DFT results

We ran PET-OMat-S (machine-learned potential) on NbTi3O8 (space group C2/m) (-1.2% biaxial strain in the (001) plane) and found that its volume per atom is 11.0 Å³/atom.
We ran r²SCAN on Ag2Mo5 (space group Fmmm) (biaxial ε∥ = -2.25%, (001) plane) and found that its volume per atom is 15.6 Å³/atom.
We ran PET-OMAD-S (machine-learned potential) on HfNb (space group R-3m) and found that its volume per atom is 19.7 Å³/atom.
When CGe2Si (space group P-6m2) (pressure: 6 GPa) is calculated with LDA (remark: doubtful: it relaxed to a cell whose proportions differ from the given one's by over 8%), the volume per atom is 15.5 Å³/atom.
When W4Se5Te3 (space group P3m1) is calculated with PET-OMat-S+D3(BJ) (machine-learned potential), the volume per atom is 21.6 Å³/atom.
We ran r²SCAN on SnHfO2S (space group P4/mmm) (at 4 GPa) and found that its volume per atom is 16.6 Å³/atom.
We ran GGA-PBEsol on Fe7Pt8Ni (space group Cmmm) and found that its volume per atom is 13.3 Å³/atom.
When Cu3GeO4 (space group Cm) is calculated with rev-vdW-DF2, the volume per atom is 11.2 Å³/atom.
We ran LDA on wurtzite TeZn (space group P63mc) and found that its volume per atom is 27.1 Å³/atom. In experiments on it, the volume is 27.59 Å³/atom (diffraction).
We ran GGA-PBEsol on SiO2 (space group C2/c) (-4.5% uniaxial strain along [010]) and found that its volume per atom is 14.2 Å³/atom. Experiment gives unstrained SiO2 (C2/c) a volume of 17.22 Å³/atom (diffraction).
When rock-salt InN (space group Fm-3m) (at 12 GPa) is calculated with SevenNet-0 (machine-learned potential), the volume per atom is 12.3 Å³/atom. In the lab, InN (P63mc) at ambient pressure shows a volume of 15.39 Å³/atom (diffraction).
We ran LDA on HfO4Si (space group I-4m2) (biaxial ε∥ = -0.75%, (001) plane) and found that its volume per atom is 10.9 Å³/atom. As measured, unstrained HfO4Si (I41/amd) has a volume of 10.73 Å³/atom (diffraction).
When CdHgSSe (space group R3m) (-1.5% uniaxial strain parallel to [0001]) is calculated with Stillinger-Weber (force field), the volume per atom is 26.2 Å³/atom.
When Ag3Sb (space group P-6m2) (+1% biaxial strain in the (0001) plane) is calculated with AM05, the volume per atom is 19.4 Å³/atom. Experimentally, unstrained Ag3Sb (Pmm2) has a volume of 18.69 Å³/atom (diffraction).
When OZn is calculated with r²SCAN, the volume per atom is 11.9 Å³/atom. Measurements on it find a volume of 11.90 Å³/atom (293 K, diffraction).
We ran r²SCAN on CoRu (space group P63/mmc) and found that its volume per atom is 12.5 Å³/atom.
When rock-salt ZrN (space group Fm-3m) is calculated with GGA-PBE, the volume per atom is 12.2 Å³/atom. In the lab, ZrN (Fm-3m) shows a volume of 11.99 Å³/atom (diffraction).
We ran PBEsol+D3(BJ) on AlBP2 (space group P3m1) and found that its volume per atom is 15.4 Å³/atom.
When Sb2Te3 (space group Pnma) (-1.2% uniaxial strain parallel to [001]) is calculated with PBE+D3(BJ), the volume per atom is 31.6 Å³/atom. Experiment gives unstrained Sb2Te3 (R-3m) a volume of 31.24 Å³/atom (diffraction).
We ran LDA on CPbSSn (space group R3m) and found that its volume per atom is 23.4 Å³/atom.
We ran GGA-PBEsol on Na2SnPbI6 (space group P4/mmm) (at 3 GPa) and found that its volume per atom is 41.0 Å³/atom.
When Rh is calculated with r²SCAN, the volume per atom is 13.8 Å³/atom. Experiment gives it a volume of 13.75 Å³/atom (diffraction).
When Nb2O8TiW (space group Pm) (-0.5% uniaxial strain parallel to [001]) is calculated with PET-OMat-S (machine-learned potential), the volume per atom is 11.9 Å³/atom.
We ran GGA-PBEsol on AgPt (space group P-6m2) and found that its volume per atom is 15.6 Å³/atom.